{"formula": "Au (gold)", "case": "at 4 gigapascals", "xc": "PBE+D3", "average DOS within approximately ±0.2 eV of the Fermi level [states/eV per atom]": 0.279, "average vF [10⁵ m/s]": 13.54, "isotropically averaged Drude plasma energy [eV]": 9.046, "direction-averaged ρλ [10⁻¹⁶ Ω m²]": 8.275, "experimental value": "Au (Fm-3m) at ambient pressure: plasma energy 8.83 eV (optical constants)"}
{"formula": "orthorhombic Rb6Te2Se", "sg": "Immm", "xc": "LDA", "volume [Å³ per atom]": 44.3}
{"formula": "pyrite iron(II) disulfide", "xc": "PBEsol", "Poisson's ratio from the Hill-averaged bulk and shear moduli": 0.175, "longitudinal sound speed in the polycrystalline material [km/s]": 8.551, "transverse wave speed cT in a polycrystalline solid [km/s]": 5.369, "Debye temperature ΘD from the average sound velocity [K]": 756.1, "experimental value": "Poisson's ratio 0.15 (pyrite, isotropic polycrystalline average), longitudinal speed of sound 7.865 km/s (295 K, Voigt-Reuss-Hill average of measured elastic constants), transverse speed of sound 5.45 km/s (pyrite), Debye temperature 645 K (calorimetric, from T^3 region of heat capacity)"}
{"formula": "Zr2InN", "sg": "P63/mmc", "xc": "AM05", "remark": "doubtful: it includes the strain energy of another functional's geometry", "formation energy [eV/atom]": -1.29}
{"formula": "wurtzite copper(I) chloride", "xc": "GFN1-xTB (tight binding)", "me* [m_0]": 0.40, "experimental value": "CuCl (F-43m): electron mass 0.5 m_e (quoted handbook value)"}
{"formula": "tetragonal AlCo2Nb", "sg": "P4/mmm", "xc": "PBEsol", "volume [Å³ per atom]": 12.4}
{"formula": "cubic Al3BP4", "sg": "P-43m", "xc": "PET-OMat-S (machine-learned potential)", "volume [Å³ per atom]": 18.3}
{"formula": "hexagonal GeS (germanium monosulfide)", "sg": "P-6m2", "xc": "LDA", "volume [Å³ per atom]": 19.1, "experimental value": "GeS (Pnma): volume 20.48 Å³/atom (diffraction)"}
{"formula": "tetragonal NbSiAs", "sg": "P4/nmm", "case": "at 2 gigapascals", "xc": "PBEsol", "average DOS within approximately ±0.2 eV of the Fermi level [states/eV per atom]": 0.192, "isotropically averaged Drude plasma energy [eV]": 2.151, "free-carrier plasma energy in the ab plane [eV]": 2.194, "Drude ħω_p (c-axis component) [eV]": 2.064, "direction-averaged ρλ [10⁻¹⁶ Ω m²]": 45.09, "product of resistivity and electron mean free path in the ab plane [10⁻¹⁶ Ω m²]": 42.33}
{"formula": "tetragonal PtNa2H4", "sg": "I4/mmm", "case": "ε_biax = +1% in the (001) plane", "xc": "r²SCAN", "ΔE vs. the undeformed cell [meV/atom]": 0.483, "average of the two in-plane principal stresses (tension taken as positive) [GPa]": 0.620}
{"formula": "LiPtAl2", "sg": "Fm-3m", "xc": "LDA", "volume [Å³ per atom]": 13.4, "experimental value": "volume 13.44 Å³/atom (diffraction)"}
{"formula": "tetragonal ordered AlP0.25As0.75", "sg": "I-42m", "xc": "PBEsol", "unit-cell parameter a [Å]": 5.628, "lattice constant c [Å]": 11.25, "density [g cm⁻³]": 3.388, "average nearest-neighbor distance [Å]": 2.410}
{"formula": "LaScP2", "sg": "P4/mmm", "xc": "r²SCAN", "calculated bandgap energy [eV]": 0.00}
{"formula": "rhombohedral NbTa2N3", "sg": "R32", "case": "ε_biax = +2.4% in the (0001) plane", "xc": "r²SCAN", "ΔE vs. the undeformed cell [meV/atom]": 29.54, "average of the two in-plane principal stresses (tension taken as positive) [GPa]": 17.71}
{"formula": "cubic ordered Sr0.75Ca0.25O", "sg": "Pm-3m", "xc": "HSE06@PBE", "calculated bandgap energy [eV]": 5.11}
{"formula": "B2NP", "sg": "P3m1", "xc": "HSE06", "calculated lowest direct bandgap [eV]": 1.897}